First-principles data

crystal  space group  case  functional  remark  result  observed
LaScNi₂Ga₂  No. 164  same cell size and shape as LaScNi₂Sn₂  WC  -  calculated energy band gap 0.00 eV  -
scheelite HfGeO₄  -  ε_[100] = -1.2%, uniaxial  hybrid DFT (HSE06)  -  calculated Eg^dir 6.357 eV  -
TlSe-type InGaTe2  I4/mcm  -  DFT (r2SCAN)  -  cell length a 8.539 Å; lattice constant c 6.785 Å; density 5.903 g cm⁻³; average distance from each atom to its closest neighbor 2.837 Å; minimum distance from In to its nearest neighbors 3.393 Å; distance from In to its farthest first-shell neighbor 3.599 Å  -
Be₂ZnSe₃  No. 9  -  DFT (PBEsol)  without LO-TO splitting  highest optical phonon frequency at Γ 531 1/cm  -
Mg₄SiGeO₈  No. 156  -  HLE17  -  direction-averaged hole mass mh (harmonic mean) 3.729 m0  -
Sr₂Zn₂GeSn  No. 187  same cell size and shape as Ba₂Zn₂GeSn  HISS  doubtful  density of states within about 0.2 eV of the Fermi energy 0.234 states/eV per atom  -
Co₂Ni₂AsP  No. 74  -  HSE03  doubtful: the cell and its end members may not have kept one structure  ΔE_mix vs. P4/nmm CoNiP and P4/nmm CoNiAs 12.43 meV/atom  -
Cd₂Zn₂S₃Se  No. 6  same cell size and shape as Mg₂Zn₂S₃Se  r²SCAN+D4  -  calculated energy band gap 1.99 eV  -
Nb3Mo2Rh  P4/mmm  -  hybrid DFT (HSE06)  -  density of states within about 0.2 eV of the Fermi energy 0.447 states/eV per atom  -
ZnIn3AsTe4  P1  -  HISS  -  B0 34 GPa  -
Ge₂BiSbS₅  No. 160  -  rVV10  -  shear modulus (VRH average) 15.06 GPa; E_Hill 39.76 GPa; elastic stiffness c11 71.94 GPa; elastic stiffness c12 34.21 GPa; elastic stiffness c13 22.61 GPa; elastic stiffness c33 43.64 GPa  -
Ca2SnTe3  P-3m1  -  PET-OMat-S (machine-learned potential)  -  volume 33.1 Å^3/atom  -
Ba3Zn2  P-3m1  -  PET-OMAD-S (machine-learned potential)  without LO-TO splitting  highest optical phonon frequency at Γ 100 1/cm  -
La₂Ni₃Ge  No. 187  ε_biax = -0.5% in the (0001) plane  HISS+SOC  -  calculated energy band gap 0.00 eV  -
TeS₂  No. 164  ε_biax = +1.5% in the (0001) plane  r²SCAN+D3(BJ)  -  volume 24.8 Å^3/atom  -
wolframite-type ScNbO4  P2/c  -  BLYP  -  volume 12.2 Å^3/atom  -
Sr₆SeSTe₄  No. 12  -  DFT (r2SCAN)  -  lowest zone-center optical phonon frequency (negative if imaginary) 55.08 1/cm; mean electronic dielectric constant ε∞ 5.109; static refractive index n(0) averaged over directions 2.260  -
ZrPS  No. 129  -  DFT (r2SCAN)  -  volume 17.0 Å^3/atom  -
LaLu₃S₄TeSe  No. 1  -  hybrid DFT (HSE06)  -  density 5.696 g cm⁻³; average distance from each atom to its closest neighbor 2.718 Å; cell length a 6.745 Å; length of lattice vector b 6.759 Å; lattice constant c 7.382 Å; Lu–neighbour distance averaged over the 6 closest atoms 2.780 Å  -
IrAgCu₂  No. 123  external pressure of 5 GPa  hybrid DFT (HSE06)  -  volume 13.5 Å^3/atom  -
InAlGa₂Sb₄  No. 38  -  TASK  -  direction-averaged hole mass mh (harmonic mean) 0.116 m0  -
LaTiNiAs2  I-4m2  -  PET-OMat-S (machine-learned potential)  -  elastic stiffness c44 31.56 GPa; ν_VRH 0.331; polycrystalline longitudinal sound velocity 4.415 km/s; shear sound speed (polycrystalline) 2.219 km/s; elastic Debye temperature θD 274.9 K  -
MgY₃O  No. 221  -  DFT (LDA)  -  polycrystalline longitudinal sound velocity 5.551 km/s; shear sound speed (polycrystalline) 3.290 km/s; elastic Debye temperature θD 393.4 K  -
MgZnS2  R3m  -  DFT (PBEsol)  -  ΔEf -1.10 eV/atom  -
Cd₂Zn₃S₂Te₃  No. 160  -  r²SCAN+D4  -  calculated Eg^dir 0.504 eV  -
ordered Mg₀.₇₅Zn₀.₂₅O  No. 47  external pressure of 16 GPa  DFT (r2SCAN)  -  distance from Mg to its farthest first-shell neighbor 2.057 Å; dilatation ΔV/V -7.434 %  -
ZrNbWAl₉  No. 42  -  PET-OMAD-S (machine-learned potential)  -  ΔEf -0.33 eV/atom  -
Co₂PdPtNi₈  No. 12  -  EAM (force field)  -  shear sound speed (polycrystalline) 2.554 km/s; elastic Debye temperature θD 378.4 K  -
B2 NiMn  No. 221  ε_[111] = +4.5%, uniaxial  r²SCAN-L  -  volume 12.7 Å^3/atom  unstrained NiMn (Pm-3m): volume = 13.23 Å³/atom (diffraction)
Pb₂Hg₂SeTe₃  No. 166  -  DFT (r2SCAN)  -  volume 30.1 Å^3/atom  -
TiWS₂Te₂  No. 187  ε_[11-20] = +2%, uniaxial  DFT (r2SCAN)  doubtful: the cells may be in different spin or electronic states, so their differences needn't come from the stated change  net spin moment 0.03 Bohr magnetons per atom  -
Rb₂KTlI₄  No. 10  -  DSH+SOC  -  calculated energy band gap 5.24 eV  -